Calculated properties

| compound | space group | experiment | theory | remark | result |
|---|---|---|---|---|---|
| NaHoTi2O6 | P21/m | - | HSE06 | 4f levels left out | computed minimum direct energy gap 3.91 eV; computed band gap including spin-orbit coupling 3.88 eV |
| Na2Sn(SH)6 | R-3 | - | HSE06 | - | computed minimum direct energy gap 3.39 eV |
| Y2RuO6 | P21/c | - | HSE06 | - | computed minimum direct energy gap 1.35 eV; computed band gap including spin-orbit coupling 1.25 eV |
| HgGa2O4 | C2/m | - | HSE06 | - | computed minimum direct energy gap 3.37 eV; computed band gap including spin-orbit coupling 3.41 eV |
| Ca8Ga12O25(O2) | Cmm2 | - | HSE06 | - | computed minimum direct energy gap 4.21 eV; computed band gap including spin-orbit coupling 4.21 eV; ρ 3.54 g/cc; signed distance to the hull of all other phases (positive above) 32 meV per atom |
| ZnGe2I6 | Pm | - | HSE06 | - | computed minimum direct energy gap 2.96 eV; computed band gap including spin-orbit coupling 2.58 eV |
| In2(CN2)3 | C2 | - | HSE06 | - | computed minimum direct energy gap 2.13 eV |
| Sc2GeO5 | Pnnm | - | HSE06 | - | computed minimum direct energy gap 6.06 eV; ρ 3.52 g/cc; signed distance to the hull of all other phases (positive above) 27 meV per atom |
| AgGaSe2 | P-4m2 | AgGaSe2 (chalcopyrite, I-42d): band gap 1.8 eV (298 K, direct) | HSE06 | - | computed minimum direct energy gap 0.95 eV |
| K3BiSe3 | P213 | - | HSE06 | - | computed minimum direct energy gap 2.88 eV; computed band gap including spin-orbit coupling 2.46 eV |
| Rb2P3 | Fmmm | - | HSE06 | - | computed minimum direct energy gap 1.36 eV; computed band gap including spin-orbit coupling 1.35 eV |
| SrMn3InAl7Te16 | P1 | - | HSE06 | - | computed minimum direct energy gap 2.27 eV; ρ 4.58 g/cc; signed distance to the hull of all other phases (positive above) 50 meV per atom |
| NaOH·H2O | Pbca | - | HSE06 | - | computed minimum direct energy gap 6.27 eV |
| TeSe5 | C2 | - | HSE06 | - | computed minimum direct energy gap 1.49 eV; computed band gap including spin-orbit coupling 1.32 eV |
| Ba2MoO3F4 | Cc | - | r2SCAN | - | computed minimum direct energy gap 3.64 eV |
| K2O2 | Cmce | - | r2SCAN | - | computed minimum direct energy gap 3.02 eV |
| Sr3Bi2Si3S12 | Ia-3d | - | HSE06 | - | computed minimum direct energy gap 2.17 eV; computed band gap including spin-orbit coupling 1.84 eV |
| Ba2Gd3Bi3TeO13 | C2/m | - | HSE06 | - | computed minimum direct energy gap 2.32 eV |
| Cu2Mg10Zn13Te24 | Pm | - | r2SCAN | - | computed minimum direct energy gap 1.68 eV |
| Bi2Ge2O7 | Fd-3m | - | HSE06 | - | computed minimum direct energy gap 4.44 eV; computed band gap including spin-orbit coupling 3.41 eV |
| Pr2ThS5 | Pnma | - | HSE06 | 4f levels left out | computed minimum direct energy gap 2.19 eV; computed band gap including spin-orbit coupling 2.12 eV |
| Cu5SbSiS7 | P1 | - | HSE06 | - | computed minimum direct energy gap 0.57 eV; computed band gap including spin-orbit coupling 0.57 eV |
| AgCuMgSiTe3Se | P1 | - | HSE06 | - | computed minimum direct energy gap 1.83 eV |
| Al3SbTe2 | P3m1 | - | HSE06 | - | computed minimum direct energy gap 1.50 eV; computed band gap including spin-orbit coupling 1.18 eV |
| langasite-type La3Zn3Ge2SbO14 | - | - | HSE06 | - | computed minimum direct energy gap 4.84 eV; computed band gap including spin-orbit coupling 4.77 eV |
| LiWAsO6 | P42nm | - | r2SCAN | - | computed minimum direct energy gap 2.56 eV |
| RhSnBr5 | P21 | - | HSE06 | - | computed minimum direct energy gap 2.85 eV |
| monoclinic HfO2 | - | smallest direct gap 5.61 eV (monoclinic, powder, 300 K, diffuse reflectance), density 10.3 g/cm³ (monoclinic, powder) | HSE06 | - | computed minimum direct energy gap 5.79 eV; ρ 10.08 g/cc; signed distance to the hull of all other phases (positive above) -378 meV per atom |
| LiTaO3 | P-1 | LiTaO3 (R3c): smallest direct gap 4.9 eV (298 K) | r2SCAN | - | computed minimum direct energy gap 4.78 eV |
| Bi2Ga4O9 | Pbam | band gap 2.75 eV (powder) | HSE06 | - | computed minimum direct energy gap 4.29 eV; computed band gap including spin-orbit coupling 4.08 eV |
| ZnAl3SnN5 | I-4 | - | HSE06 | - | computed minimum direct energy gap 2.37 eV |
| Cu2BeGeS4 | I-4 | - | HSE06 | - | computed minimum direct energy gap 2.33 eV |